crystal & space group & experiment & method & remark & result \\
\hline
cubic Pb$_2$MgWO$_6$ & - & - & hybrid DFT (HSE06) & - & calculated min. direct gap 3.83 eV; calculated SOC-corrected band gap 3.42 eV; calculated smallest same-k valence-to-conduction gap with SOC 3.42 eV \\
GeAsP & P1 & - & hybrid DFT (HSE06) & - & calculated min. direct gap 1.16 eV; calculated SOC-corrected band gap 0.66 eV \\
Li2V2O5F2 & Cc & - & hybrid DFT (HSE06) & - & calculated min. direct gap 3.53 eV; calculated SOC-corrected band gap 3.52 eV \\
MgZnGeO$_4$ & Imma & - & hybrid DFT (HSE06) & - & calculated min. direct gap 4.03 eV; calculated SOC-corrected band gap 4.03 eV \\
InSn$_2$Br$_5$ & I4/mcm & - & hybrid DFT (HSE06) & - & calculated min. direct gap 2.89 eV; calculated SOC-corrected band gap 2.75 eV; calculated smallest same-k valence-to-conduction gap with SOC 2.85 eV \\
HgZnP$_2$O$_7$ & C2 & - & hybrid DFT (HSE06) & - & calculated min. direct gap 4.62 eV; calculated SOC-corrected band gap 3.85 eV; calculated smallest same-k valence-to-conduction gap with SOC 4.58 eV \\
Ag$_3$Mg$_2$F$_7$ & I4/mmm & - & hybrid DFT (HSE06) & - & calculated min. direct gap 4.00 eV; calculated SOC-corrected band gap 3.50 eV \\
LiYO$_2$ & Pnma & - & hybrid DFT (HSE06) & - & calculated min. direct gap 6.38 eV; calculated SOC-corrected band gap 6.35 eV \\
Na$_2$Sn$_2$S$_3$ & Cm & - & hybrid DFT (HSE06) & - & calculated min. direct gap 1.97 eV; calculated SOC-corrected band gap 1.90 eV; calculated smallest same-k valence-to-conduction gap with SOC 1.96 eV \\
Cs$_4$B$_2$O$_5$ & Cm & - & hybrid DFT (HSE06) & - & calculated min. direct gap 4.08 eV; calculated SOC-corrected band gap 4.04 eV \\
KYSe2 & R-3m & - & r2SCAN+rVV10 & - & calculated min. direct gap 3.10 eV \\
In$_{12}$Ga$_4$Rh$_2$O$_{15}$ & Pmn2$_1$ & - & hybrid DFT (HSE06) & - & calculated min. direct gap 2.46 eV; calculated SOC-corrected band gap 2.39 eV \\
Tl$_3$La$_2$HoSe$_6$ & C2/m & - & hybrid DFT (HSE06) & 4f levels left out & calculated min. direct gap 2.30 eV; calculated SOC-corrected band gap 1.80 eV; calculated smallest same-k valence-to-conduction gap with SOC 2.26 eV \\
Cs$_2$TbDyS$_4$ & P$\bar{3}$m1 & - & hybrid DFT (HSE06) & 4f levels left out & calculated min. direct gap 3.71 eV \\
Sr$_2$ScO$_3$F & P4/nmm & Sr2ScO3F (K2MgF4-type layered perovskite, I4/mmm): band gap = 5.38 eV (powder, diffuse reflectance spectroscopy) & hybrid DFT (HSE06) & - & calculated min. direct gap 5.50 eV; calculated SOC-corrected band gap 5.22 eV \\
K3PmY2Te6 & C2/m & - & hybrid DFT (HSE06) & 4f levels left out & calculated min. direct gap 2.57 eV; calculated SOC-corrected band gap 1.64 eV; calculated smallest same-k valence-to-conduction gap with SOC 2.45 eV \\
TiBr$_2$ & P6$_3$mc & - & hybrid DFT (HSE06) & - & calculated min. direct gap 2.78 eV \\
Ba$_2$Sc$_2$(B$_2$O$_5$)(BO$_3$)$_2$ & C2/c & - & hybrid DFT (HSE06) & - & calculated min. direct gap 5.32 eV; calculated SOC-corrected band gap 5.32 eV \\
C22H24N4O8 & P-1 & - & hybrid DFT (HSE06) & - & calculated min. direct gap 2.45 eV; calculated SOC-corrected band gap 2.45 eV \\
TlPuGeO5 & P-1 & - & hybrid DFT (HSE06) & - & calculated min. direct gap 1.98 eV \\
Tl2Mo7O22 & C2/c & - & hybrid DFT (HSE06) & - & calculated min. direct gap 3.79 eV; calculated SOC-corrected band gap 3.72 eV; calculated smallest same-k valence-to-conduction gap with SOC 3.78 eV \\
K$_3$Sc(PO$_4$)$_2$ & P$\bar{3}$ & - & hybrid DFT (HSE06) & - & calculated min. direct gap 6.46 eV; calculated SOC-corrected band gap 6.38 eV \\
BaZn2Ti2O7 & Imm2 & - & hybrid DFT (HSE06) & - & calculated min. direct gap 4.64 eV; calculated SOC-corrected band gap 4.05 eV \\
Ca$_2$Cd$_3$O$_5$ & C2/m & - & hybrid DFT (HSE06) & - & calculated min. direct gap 2.75 eV; calculated SOC-corrected band gap 2.31 eV \\